Simulation summary

In experiments on V2S5 (phase not stated) at ambient pressure, the density is 3 g/cm³ (specific gravity). With DFT (PBE), we obtain for V2S5 (space group Cmmm) (at 0.5 GPa) a unit-cell edge length a of 4.607 Å, a b of 14.72 Å, a c of 4.505 Å, a density of 2.851 g/cm3, an average nearest-neighbor distance ⟨dNN⟩ of 2.264 Å and a distance from sulfur to the closest atom in its first coordination shell of 2.205 Å.

With GFN1-xTB (tight binding), we obtain for ordered Ge0.375Si0.625 (space group Cmm2) (+1.6% uniaxial strain along [010], other dimensions held) a strain energy of 2.456 meV atom⁻¹ and a uniaxial stress (tension positive) of 2.116 GPa.

With DFT (PBE), we obtain for Mg5HgO6 (space group P2/m) an average Hg-site bond length (6 nearest neighbors) of 2.368 Å.

Calculations on WMoSe3Te (space group P3m1) with DFT-LDA yield a calculated band gap of 0.7 eV.

Calculations on NaIn (space group Pmmn) (on the lattice of NaCd) with MACE-MPA-0 (machine-learned potential) (remark: doubtful: it relaxed to a cell whose proportions differ from the given one's by over 8%; without LO-TO splitting) yield a maximum zone-center phonon frequency (no LO-TO splitting) of 182 cm^-1.

Calculations on VMoN2 (space group P3m1) (-1.5% biaxial strain in the (0001) plane) with MACE-MPA-0 (machine-learned potential) yield a strain energy of 8.842 meV atom⁻¹ and a mean in-plane stress σ∥ (positive = tensile) of -10.31 GPa.

In experiments on MoWS4 (alloy, P63/mmc), the band gap is 1.4 eV (photoluminescence at ambient conditions). Calculations on MoWS4 (space group P-6m2) with optB88-vdW yield a calculated band gap of 0.9 eV.

With PBE+D3(BJ), we obtain for In4TeSe2S (space group P3m1) (P3m1 order with 25% unlike pairs) an energy relative to the P3m1 ordering with 0% unlike pairs of -0.728 meV atom⁻¹.